DFT results

NbTiMo2 [Imm2, orthorhombic] / GGA-PBEsol (remark: without LO-TO splitting) / highest phonon wavenumber at q = 0 (without LO–TO splitting) 267 cm-1
Sc2Ni2Si [Immm], -0.75% biaxial strain in the (001) plane / GGA-PBEsol (remark: without LO-TO splitting) / highest phonon wavenumber at q = 0 (without LO–TO splitting) 406 cm-1
Pt5InAl4 [P4/mmm, tetragonal] / MACE-MPA-0 (machine-learned potential) (remark: without LO-TO splitting) / highest phonon wavenumber at q = 0 (without LO–TO splitting) 310 cm-1
MgZn2S3 [P3m1, trigonal], constrained to the MgCd2S3 lattice / CAM-B3LYP (remark: without LO-TO splitting) / highest phonon wavenumber at q = 0 (without LO–TO splitting) 338 cm-1
ScZrCu2Ga2 [P-6m2] / GGA-PBEsol (remark: without LO-TO splitting) / highest phonon wavenumber at q = 0 (without LO–TO splitting) 247 cm-1
BaCd5 [P6/mmm, hexagonal] / HSE06 (remark: without LO-TO splitting) / highest phonon wavenumber at q = 0 (without LO–TO splitting) 146 cm-1
Fe3Ga2Al [P4/mmm] / BEEF-vdW (remark: without LO-TO splitting) / highest phonon wavenumber at q = 0 (without LO–TO splitting) 313 cm-1
SrYPt2 [Amm2] / PET-MAD-S 1.6 (machine-learned potential) (remark: without LO-TO splitting) / highest phonon wavenumber at q = 0 (without LO–TO splitting) 168 cm-1
NaMgP [P4/nmm, tetragonal] / GGA-PBEsol (remark: without LO-TO splitting) / highest phonon wavenumber at q = 0 (without LO–TO splitting) 359 cm-1
TiCoSi [P4/nmm, tetragonal], pressure: 10 GPa / BEEF-vdW (remark: without LO-TO splitting) / highest phonon wavenumber at q = 0 (without LO–TO splitting) 449 cm-1
C2SiGe3 [Cm, monoclinic] / GGA-PBEsol (remark: without LO-TO splitting) / highest phonon wavenumber at q = 0 (without LO–TO splitting) 966 cm-1
NbRh [P4/mmm, tetragonal], biaxial ε∥ = +1.6%, (100) plane / LDA (remark: without LO-TO splitting) / highest phonon wavenumber at q = 0 (without LO–TO splitting) 215 cm-1
LaPbSbO6 [P312, trigonal], biaxial ε∥ = -1%, (11-20) plane / r²SCAN (remark: without LO-TO splitting) / highest phonon wavenumber at q = 0 (without LO–TO splitting) 664 cm-1
CoAu3 [P4/mmm, tetragonal] / EAM (force field) (remark: not the ground state; without LO-TO splitting) / highest phonon wavenumber at q = 0 (without LO–TO splitting) 204 cm-1
ZrVSn [P4/nmm, tetragonal] / LDA (remark: without LO-TO splitting) / highest phonon wavenumber at q = 0 (without LO–TO splitting) 303 cm-1
AgPdAl2 [Fm-3m, cubic] / GGA-PBEsol (remark: without LO-TO splitting) / highest phonon wavenumber at q = 0 (without LO–TO splitting) 258 cm-1
Zr2InAl [P4/mmm, tetragonal], +1% (100) biaxial strain, out-of-plane dimension fixed / GGA-PBEsol (remark: without LO-TO splitting) / highest phonon wavenumber at q = 0 (without LO–TO splitting) 297 cm-1
LaSnSbO6 [P312, trigonal] / r²SCAN (remark: without LO-TO splitting) / highest phonon wavenumber at q = 0 (without LO–TO splitting) 671 cm-1
HfZr3Zn4 [Im-3m, cubic] / r²SCAN (remark: without LO-TO splitting) / highest phonon wavenumber at q = 0 (without LO–TO splitting) 258 cm-1
LaSO [I4/mmm, tetragonal] / r²SCAN (remark: without LO-TO splitting) / highest phonon wavenumber at q = 0 (without LO–TO splitting) 501 cm-1 [measured: LaSO (Cmce): highest zone-centre phonon = 498 cm⁻¹ (powder, Raman)]
SnMg3SeTe3 [Pmm2, orthorhombic] / GGA-PBEsol (remark: without LO-TO splitting) / highest phonon wavenumber at q = 0 (without LO–TO splitting) 264 cm-1
BeHgS2 [P-4m2, tetragonal] / GGA-PBEsol (remark: without LO-TO splitting) / highest phonon wavenumber at q = 0 (without LO–TO splitting) 532 cm-1
hexagonal WC, applied [0001]–[11-20] shear of +2.25% / r²SCAN (remark: without LO-TO splitting) / highest phonon wavenumber at q = 0 (without LO–TO splitting) 633 cm-1
Al4PBiSb2 [P-4m2, tetragonal] / r²SCAN (remark: without LO-TO splitting) / highest phonon wavenumber at q = 0 (without LO–TO splitting) 378 cm-1